According to r²SCAN-L, AsHSr in No. 160 has a calculated VBM–CBM gap of 0.91 eV.

According to PET-OMat-S (machine-learned potential), HgSeTeZn in No. 160 has a mean atomic volume of 30.1 Å³/atom.

At the WC level, CoCu4Pd in No. 47 shows an electronic density of states near the Fermi level (within about 0.2 eV) of 0.819 states/eV per atom, a spin polarization P close to the Fermi level of -56.60 % and a largest atomic spin magnetic moment of 1.585 μ_B.

At the PBEsol level, W2Nb3Ni in Pmmm shows an electronic density of states near the Fermi level (within about 0.2 eV) of 0.839 states/eV per atom.

Experiment gives PtS2 (P-3m1) at ambient pressure a volume of 18.26 Å³/atom (diffraction). At the vdW-DF2 level, PtS2 in No. 166 (under 2 GPa pressure) shows a mean atomic volume of 22.4 Å³/atom.

At the r2SCAN level, Ga7In2 in No. 162 shows a mean atomic volume of 20.3 Å³/atom.

At the PBEsol level, Pt3Rh in No. 221 (-1.2% biaxial strain parallel to (001)) shows an electronic density of states near the Fermi level (within about 0.2 eV) of 1.739 states/eV per atom, a Fermi velocity averaged over the Fermi surface of 3.575 10⁵ m/s, an E_strain of 4.541 meV atom⁻¹ and an avg. in-plane stress (+ = tension) of -4.407 GPa.

At the HSE06 level, MgTaPt6 in P4/mmm shows a calculated VBM–CBM gap of 0.00 eV.

According to r2SCAN, La2LiNbO6 in No. 14 has an E_f of -3.39 eV atom⁻¹.

According to PBEsol, CrPd5Te in P4/mmm (at 16 GPa) has a calculated VBM–CBM gap of 0.00 eV.

According to PBEsol, MgPb2SSe2 in No. 107 has a mean atomic volume of 25.1 Å³/atom.

According to GAM, Hg3Te4Zn in No. 160 has a single-crystal elastic constant C44 of 11.34 GPa, a νH of 0.304, a longitudinal sound speed in the polycrystalline material of 2.614 km s⁻¹, a speed of sound (shear waves, polycrystal) of 1.386 km s⁻¹ and a Debye temperature derived from elastic moduli of 137.8 K.

At the HSE06 level, PbS3Se2Zn4 in No. 44 shows a calculated VBM–CBM gap of 1.82 eV.

In experiments on unstrained CoFe (Pm-3m), the volume is 11.66 Å³/atom (diffraction). According to PET-OMat-S (machine-learned potential), α′-CoFe (+0.8% uniaxial deformation along [001]) has a mean atomic volume of 11.5 Å³/atom.

Experiment gives FLaS (P4/nmm) a refractive index of 2.06 (tetragonal, PbFCl type, least principal value, immersion). At the evGW0@r²SCAN level, PbFCl-type FLaS shows a strong-absorption edge at α = 10 × 10⁴ cm⁻¹ of 4.682 eV, a R at 589 nm of 16.02 %, a n at 589 nm of 2.335, an extinction coefficient κ (λ = 589 nm) of 0.000, a n at 193 nm of 2.757 and an extinction coefficient κ (λ = 193 nm) of 1.199.

According to r2SCAN, Ca2Co4Si3Ta in No. 115 (same cell size and shape as Ca2TaIr4Si3) has a B0 of 56 GPa.

According to PBEsol+DMFT, Cr6PdRu in No. 200 has a maximum dynamically screened moment of a d shell in the paramagnetic state of 0.391 μ_B, a largest instantaneous d-electron local moment of 2.070 μ_B and a mass enhancement m*/m of 1.392.

According to MGGAC, Al2As3Ga in No. 156 has a hole effective mass (harmonic mean over directions) of 0.320 m₀.

According to r2SCAN, Fe2Ni5Pd5 in No. 47 (Pmmm configuration, 33% heteroatomic pairs) has a D_calc of 10.19 g cm⁻³, an average nearest-neighbour interatomic distance of 2.542 angstrom, a lattice parameter a of 3.758 angstrom, a unit-cell parameter b of 3.779 angstrom and a cell parameter along the c axis of 10.75 angstrom.

At the PBEsol level, Ge5N8Sn in No. 216 (remark: without LO-TO splitting) shows a maximum zone-center phonon frequency (no LO-TO splitting) of 880 cm⁻¹.

According to r²SCAN+rVV10, AgCo4IrTi2 in No. 123 has an electronic density of states near the Fermi level (within about 0.2 eV) of 0.894 states/eV per atom.

According to rSCAN, HfZr in No. 187 (+3% biaxial strain parallel to (0001)) has a mean atomic volume of 23.7 Å³/atom.

According to MACE-MPA-0 (machine-learned potential), Cr4Ir4Ru in No. 44 has a B0 of 241 GPa.

According to PBEsol, Ge2Nb3SiV3 in No. 189 has a net magnetic moment μ of 0.30 μB/atom.